Calculated properties

r²SCAN gives Mn4Rh7Ge6 (Im-3m) a net moment of 0.00 μB per atom.
r²SCAN+rVV10 gives Ti2RuPd (No. 225) a volume of 14.9 Å³ per atom.
r²SCAN+rVV10 predicts that the (130) facet of BaGa2SiTe6 (No. 15) has a surface energy of 0.31 J/m².
r²SCAN gives BaGa2O4 (No. 4) a volume of 15.8 Å³ per atom.
Our DFT code (PBEsol) predicts that Al2O3: α-Al2O3 with 1 C and 2 H added, structure f64990 has an energy from the start of -0.06 eV.
GGA-PBE predicts that the (0001) facet of KPa4Sb5 (No. 166) has a work function of 1.26 eV.
r²SCAN+rVV10 gives the (213) facet of tetragonal ZrH2 a surface energy of 1.80 J/m².
HSE06 predicts that Pr2Sm2O4Se3 (Amm2) (remark: 4f levels left out) has a calculated least direct gap of 2.23 eV.
GGA-PBE predicts that the (001) facet of BaSc3Sb2 (No. 129) has a work function of 2.19 eV.
r²SCAN gives Ge: germanium with 2 C and 1 P added, and 4 Ge removed, in charge state +1, structure 2e04db an energy from the start of -0.57 eV.
r²SCAN gives PdAu5Cd (No. 8) a net moment of 0.00 μB per atom.
VASP (PBEsol with hybrid band edges) gives GaSb with 20% GaAs, doped with 10^19.7 cm⁻³ Zn, grown at 700 °C with anion share 0.42 (remark: in holes, at the solubility limit) a log10 of the doping limit per cm³ of 20.20.
GGA-PBE predicts that the (001) facet of Y2Hf4W9Re3 (No. 12) (alternative termination) has a surface energy of 2.26 J/m².
GGA-PBE predicts that BiO2 (No. 225) has a volume of 14.0 Å³ per atom. When BiO2 (P21/m) is measured, the volume is 23.80 Å³/atom (298 K, diffraction).
VASP (PBE, half hole) predicts that F–Si–Si–NH2 dimers at −1% strain has a N 1s shift of -0.15 eV.
r²SCAN+rVV10 predicts that the (0001) facet of CsIr3Ge5 (No. 191) (alternative termination) (remark: perhaps lowered by a distortion) has a surface energy of 0.42 J/m².